crystal, symmetry, theory, remark, E_form [eV per atom], experiment
tetragonal AgInS2, -, SOGGA, -, -0.40, -
LiNbRhTl, F-43m, LDA, -, -0.24, -
Ca2AgIn, P4/mmm, r²SCAN+SOC, -, -0.42, -
TaZnGe2, P4/mmm, PET-OMAD-S (machine-learned potential), -, 0.05, -
Rh3MgIn2, P-3m1, PBEsol, -, -0.52, -
Li2ZnGeSe4, I-42m, PET-MAD-S 1.6 (machine-learned potential), -, -0.90, -
Hg3Se2Te, Imm2, optB88-vdW, -, -0.14, -
ZrTiPt, Imma, r²SCAN, -, -0.85, -
LiScSe2, P-3m1, r²SCAN, -, -1.84, -
cubic LaFeO3, Pm-3m, BLYP, doubtful: it includes the strain energy of another functional's geometry, -2.54, LaFeO3 (Pnma): formation enthalpy = -1374 kJ/mol (298 K)
Ca6SSe3Te2, C2/m, HSE06, doubtful: it includes the strain energy of another functional's geometry, -2.07, -
Ta3Nb3Ru2, I4mm, HSE06, -, -0.33, -
ScSb2Se2S2Br, C2/m, SevenNet-l3i5 (machine-learned potential), -, -0.82, -
CaCd3Ru2Zn6, R3m, r²SCAN, -, -0.13, -
ZrGaInAl, Pmmm, r²SCAN+SOC, -, -0.37, -
SrAlZn2Ga, Imm2, HSE06, doubtful: it includes the strain energy of another functional's geometry, -0.32, -